DFT results

PBEsol run on MgNi2Sn in Fm-3m, compare: unasked finished: PBEsol equilibrium volume = 14.13 Å³/atom, formation energy calculated with the PBEsol functional = -0.292 eV per atom; vs observed: volume = 14.17 Å³/atom (diffraction)
r²SCAN run on NaAlS2 in I-42d finished: D_calc = 2.10 g/cc, decomposition energy (negative if stable) = -56 meV/atom, atomisation energy per atom = 4.07 eV per atom
r²SCAN run on SrCaCrTcO6 in P21 finished: mean atomic volume = 11 Å³/atom
r²SCAN run on CuMnO3 in P-1 finished: mean atomic volume = 10 Å³/atom
r2SCAN+rVV10 run on K2SrCdBi2 in Pmc21 finished: E_form = -0.7 eV per atom
r2SCAN+U run on NaMnFeF7 in Imma finished: largest local moment = 4.08 μ_B, magnetic polarization J = 0.08 T, energy by which FM order is favored over the best competing order = -53.1 meV per magnetic atom
r²SCAN run on Fe5Se6 in C222 finished: D_calc = 4.75 g/cc, atomisation energy per atom = 3.92 eV per atom
r2SCAN+rVV10 run on CsAlTe2 in C2/c finished: E_form = -1.0 eV per atom